Calculations on In6GaN2As5 (space group R3m) with PET-OMAD-S (machine-learned potential) yield a cell volume per atom of 23.8 Å³/atom.
Calculations on MnZn3N (space group P4/mmm) with HSE06 (remark: doubtful) yield a cell volume per atom of 14.2 Å³/atom.
With PBEsol, we obtain for KLa2FeO6 (space group R-3) a cell volume per atom of 13.9 Å³/atom.
Calculations on LaMn2SbAs (space group Cmcm) with r2SCAN (remark: doubtful) yield a cell volume per atom of 22.8 Å³/atom.
With r2SCAN, we obtain for NiAgIn4 (space group P4/mmm) a cell volume per atom of 21.6 Å³/atom.
Calculations on Bi2Sn3As6 (space group R3m) with HSE06 yield a cell volume per atom of 25.3 Å³/atom.
Calculations on Hf2TiGeC4 (space group P3m1) with r2SCAN yield a cell volume per atom of 14.3 Å³/atom.
With PBEsol, we obtain for In6PAs3Sb2 (space group P-4m2) a cell volume per atom of 29.7 Å³/atom.
Calculations on K2CN2 (potassium cyanamide) (space group C2/m) with r²SCAN0 yield a cell volume per atom of 17.8 Å³/atom.
With BEEF-vdW, we obtain for TiMoS3Se (space group P3m1) a cell volume per atom of 20.8 Å³/atom.
Calculations on ordered HgGe0.5Si0.5As2 (space group I-4) with PBEsol+D3 yield a cell volume per atom of 23.9 Å³/atom.
Calculations on PtRh4Ti5 (space group P4/mmm) with optB88-vdW yield a cell volume per atom of 15.1 Å³/atom.
Calculations on Ba3SSe2 (space group P-3m1) with r2SCAN yield a cell volume per atom of 35.5 Å³/atom.
With HSE06, we obtain for trirutile-type magnesium tantalate (uniaxial strain ε = -0.8% along [110]) a cell volume per atom of 11.3 Å³/atom. When unstrained MgTa2O6 (P42/mnm) is measured, the volume is 11.38 Å³/atom (diffraction).
With HSE06, we obtain for Si3C2 (space group Cm) ((001) in-plane biaxial strain of -1.6%) a cell volume per atom of 11.5 Å³/atom.
With SevenNet-l3i5+D3(BJ) (machine-learned potential), we obtain for In3GaAl2P4As2 (space group Cm) a cell volume per atom of 23.6 Å³/atom.